DFT results

Calculations on Cr4FeMnS8 (space group F-43m, No. 216) (-3% uniaxial strain along [110], other dimensions held) with GGA-PBEsol (remark: not the ground state) yield an avg. NN distance rNN of 2.292 angstrom, a minimum first-shell coordination distance d_min of Mn of 2.284 angstrom and a longest Mn–X distance (X = first-shell neighbor) of 2.289 angstrom.

With r²SCAN, we obtain for cubic TiPbO3 (remark: doubtful) an effective mass of electrons of 0.71 mₑ.

Calculations on AgHTa2O6 (space group R3, No. 146) with GGA-PBE yield a volume of 13 A^3/atom.

With GGA-PBEsol, we obtain for Al3Ga3N5Sb (space group Cm, No. 8) a volume of 13 A^3/atom.

With r²SCAN, we obtain for CoPt2NiSi4 (space group Pm) (on the lattice of CoPt2NiGe4) an avg. NN distance rNN of 2.376 angstrom and an avg. 1NN shell distance (Si site) of 2.527 angstrom.

With r²SCAN, we obtain for Si2C3 (space group R3m, No. 160) (at 3 GPa) a DOS within ~0.2 eV of EF of 0.054 states/eV per atom.

Calculations on InSc4N5 (space group R-3m, No. 166) with GGA-PBE (remark: doubtful: it includes the strain energy of another functional's geometry) yield a heat of formation of -1.5 eV per atom.

With GGA-PBE, we obtain for AlAgCo (space group P3m1, No. 156) (+1.6% biaxial strain in the (0001) plane) a volume of 15 A^3/atom.

Calculations on Ca4SbAs (space group I4mm) with WC (remark: doubtful: it includes the strain energy of another functional's geometry) yield a heat of formation of -0.9 eV per atom.

With GGA-PBEsol, we obtain for Mg2SiGeO6 (space group R3, No. 146) (+1% biaxial strain in the (0001) plane) a calculated band-gap energy of 4.7 eV.

Calculations on MoSO6 (space group Pmn2_1, No. 31) with rev-vdW-DF2 yield a volume of 14 A^3/atom. In the lab, MoSO6 (C2/c) shows a volume of 14.08 Å³/atom (153 K, diffraction).

Calculations on Ti2MnAgF11 (space group C2/m, No. 12) with PBE+U yield a total magnetic moment per atom of 0.3 μB per atom.

With GGA-PBEsol, we obtain for Nb4C3N (space group Pm-3m) a compression modulus of 325 GPa.

Calculations on K3As (space group Fm-3m, No. 225) with GW (G₀W₀@PBEsol) yield a calculated band-gap energy of 1.3 eV.

With GGA-PBEsol, we obtain for NiPdPt2Si4 (space group Pm, No. 6) a cell length a of 5.453 angstrom, a unit-cell parameter b of 3.495 angstrom, a c-axis length of 5.901 angstrom, a mass per unit volume of 9.857 g/cm3, an avg. NN distance rNN of 2.371 angstrom and a cell angle beta (conventional cell) of 90.13 deg.

Calculations on orthorhombic MgSiN2 (space group Pna2_1, No. 33) (+1.2% biaxial strain in the (010) plane) with PBE+D3(BJ) yield an elastic strain energy of 2.570 meV per atom and an average of the two in-plane principal stresses (tension taken as positive) of 3.434 GPa.

With r2SCAN+rVV10, we obtain for SnHfSe2Te2 (space group P3m1, No. 156) a mass per unit volume of 6.807 g/cm3, an avg. NN distance rNN of 2.773 angstrom, a cell length a of 3.914 angstrom, a c-axis length of 13.06 angstrom and a ⟨d⟩ from the Sn site to its 6 NNs of 2.820 angstrom.

Calculations on Sn2S2SeTe (space group P3m1) with PBE+D3(BJ) yield a mass per unit volume of 5.574 g/cm3, an avg. NN distance rNN of 2.705 angstrom, a cell length a of 3.793 angstrom, a c-axis length of 12.15 angstrom and a ⟨d⟩ from the Sn site to its 6 NNs of 2.724 angstrom.

With SevenNet-0 (machine-learned potential), we obtain for HfSiC2 (space group P6_3mc, No. 186) (-1.6% biaxial strain in the (0001) plane) a volume of 13 A^3/atom.

With r²SCAN, we obtain for Na4LiF5 (space group I4/mmm) (-2% biaxial strain in the (001) plane) a calculated min. direct gap of 7.579 eV.

With GGA-PBE, we obtain for B11 TiAg (space group P4/nmm) (-0.8% biaxial strain in the (110) plane) a volume of 18 A^3/atom. Experimentally, unstrained TiAg (P4/mmm) has a volume of 17.17 Å³/atom (diffraction).

With GGA-PBE, we obtain for SbBP2 (space group P-4m2) a DOS within ~0.2 eV of EF of 0.326 states/eV per atom.

Calculations on Pb4SSeTe2 (space group Pmm2, No. 25) (+0.8% biaxial strain in the (001) plane) with r²SCAN yield a calculated band-gap energy of 0.7 eV.

With GGA-PBEsol, we obtain for Cd3Au2Ni3 (space group Pmmm, No. 47) (remark: doubtful) a DOS within ~0.2 eV of EF of 0.422 states/eV per atom.